Crystal & Space group & Case & Method & Remark & Result & expt. \\
\hline
ThCr2Si2-type Co₂SrP₂ & - & - & r2SCAN+rVV10 & - & density 5.46 g/cm³; energy above competing phases -73 meV/atom; cohesive energy 4.65 eV/atom; states at Fermi level 0.48 per eV per atom & - \\
(0001)-oriented WSc₆O₁₂ surface & No. 148 & - & r2SCAN+rVV10 & - & semilocal electron affinity 3.44 eV; semilocal ionisation energy 7.06 eV & - \\
(010)-oriented MgKAsO₄ surface & No. 33 & - & r2SCAN meta-GGA & - & surface energy 0.61 J/m2 & - \\
RhSbSe & No. 198 & - & HSE06 hybrid DFT & - & calculated least direct gap 1.53 eV; calculated band gap with spin-orbit coupling 1.14 eV & - \\
spinel ZnGa2O4 & Fd-3m & neutral O vacancy & r2SCAN meta-GGA & - & change of the net moment by a vacancy 0.00 μB & - \\
zinc-blende CdSe & F-43m & - & r2SCAN+rVV10 & - & binding energy of a hydrogen-like donor 13.6 meV; orbital radius of a hydrogen-like donor 53.4 Å; static permittivity that screens a point charge 9.9 & - \\
Pt₂₄PdCa₇O₄₈ & No. 65 & - & DFT (PBEsol) & - & density 10.35 g/cm³; energy above competing phases 4 meV/atom & - \\
Zn2Fe(PO4)2 & P-3 & - & r2SCAN+U & - & density 3.97 g/cm³; energy above competing phases 5 meV/atom & - \\
Bi₁₅Ba₈SbO₄₈ & No. 149 & - & HSE06 hybrid DFT & - & calculated band gap with spin-orbit coupling 2.86 eV & - \\
ordered In₀.₇₅Al₀.₂₅P & No. 215 & - & r2SCAN meta-GGA & - & magnetic moment 0.00 μB/atom & - \\
Cd5TeSe4 & I-4 & neutral Se vacancy & r2SCAN+rVV10 & - & change of the net moment by a vacancy 0.00 μB & - \\
Sc₂CO & No. 166 & - & DFT (PBEsol) & - & bulk modulus 173 GPa & - \\
CuNd₄Te₃ & No. 221 & - & r2SCAN meta-GGA & 4f moments left out; the magnetic order is undecided & magnetic moment 0.14 μB/atom & - \\
ordered Ge₀.₁₈₇₅Si₀.₈₁₂₅ & No. 1 & silver on the silicon site (Ag(Si)) & r2SCAN, against HSE06's band edges & - & defect's acceptor level, above the valence-band top 0.75 eV; defect's deepest level, from the nearer band edge 0.35 eV & - \\
AgYTe₂ & No. 166 & - & r2SCAN+rVV10 & - & volume 28.9 Å³/atom & - \\
Tm₂CaGe₄O₁₂ & No. 67 & - & HSE06 hybrid DFT & 4f levels left out & calculated band gap 5.20 eV & - \\
Ga₂Nd₂Se & No. 166 & - & r2SCAN meta-GGA & - & shear modulus 54 GPa; Young's modulus 130 GPa & - \\
Ni₂Si (dinickel silicide) & No. 189 & - & r2SCAN meta-GGA & - & formation energy -0.52 eV/atom & Ni2Si (Pnma): formation enthalpy = -141 kJ/mol (thermochemical value of Oelsen and Samson-Himmelstjerna) \\
Gd₃N₂S & No. 164 & - & r2SCAN meta-GGA & the magnetic order is undecided & largest atomic moment 6.97 μB; magnetisation 0.79 T; size of the spin polarisation at Fermi level 2 %; lead of parallel spins over the best other order -6 meV per magnetic atom & - \\
luzonite-type In₀.₇₅Ga₀.₂₅As & No. 215 & - & r2SCAN+rVV10 & - & density 5.56 g/cm³; energy above competing phases 15 meV/atom; cohesive energy 3.27 eV/atom & - \\
Pt₂Ca₅Sb & No. 140 & - & r2SCAN meta-GGA & - & surface energy of the lowest termination of the easiest face 0.41 J/m²; work function of the lowest termination of the easiest face 2.72 eV & - \\
CsKCl₂O₈ & No. 11 & - & r2SCAN meta-GGA & - & magnetic moment 0.00 μB/atom & - \\
Ga31SbO48 & P1 & - & r2SCANh & - & volume 9.4 Å³/atom & - \\
CeMo2Si2C & P4/mmm & - & r2SCAN meta-GGA & - & formation energy -0.54 eV/atom & - \\